Calculated properties

At the optB86b-vdW level, Nd3Te4 [I-43d] shows a heat of formation of -1.48 eV/atom.
When FeTiO3 (R-3) is measured, a = 5.093, c = 14.055 Å (ilmenite, 298 K, X-ray diffraction). According to rVV10, ilmenite FeTiO3 has a unit cell dimension a of 5.106 Å and a c lattice constant of 14.095 Å.
In the lab, YVO4 (I41/amd) shows a = 7.123, c = 6.292 Å (zircon type). At the GGA-PBEsol level, wakefieldite (YVO4) shows a c lattice constant of 6.240 Å.
At the revTPSS level, tephroite (Mn2SiO4) shows a theoretical minimum direct band gap of 1.48 eV.
At the r2SCANh level, RbBa2P5O15 [Pc] (with r2SCAN cell and atomic positions) shows a theoretical bandgap energy of 6.89 eV.
At the PBE+D3 level, LuCo3 [R-3m] shows a heat of formation of -0.23 eV/atom.
Experimentally, MgAl2O4 (Fd-3m) has a static permittivity of 8.5 (spinel, ceramic, microwave frequency, sintered at 1450 C). At the LDA level, MgAl2O4 spinel [Fd-3m] shows a low-frequency dielectric constant of 8.0.
Experimentally, FeI2 (P-3m1) has an ordered moment of 3.7 μB (for Fe). At the PBE+D3 level, 1T-FeI2 (remark: D3 may have made this false) shows a m_spin(Fe) of 3.41 μB.
As measured, CrH (P63/mmc) has a formation enthalpy of -6 kJ/mol, or -0.031 eV/atom (298 to 423 K). At the LAK level, hexagonal CrH shows a heat of formation of 0.08 eV/atom.
Experimentally, BeTe (F-43m) has a = 5.63 Å (zincblende). At the LAK level, BeTe [F-43m] shows a unit cell dimension a of 5.722 Å.
As measured, KBr (Fm-3m) has a highest zone-centre phonon of 115 cm⁻¹ (film, far-infrared transmission). According to PET-OMat, harmonic, on a structure that the potential relaxed and DFT didn't, rock-salt KBr [Fm-3m] (remark: without LO-TO splitting) has an ω_max(Γ) of 100 cm-1.
At the revPBE+D3 level, Pd(IO3)2 [Pbca] shows a heat of formation of -0.20 eV/atom.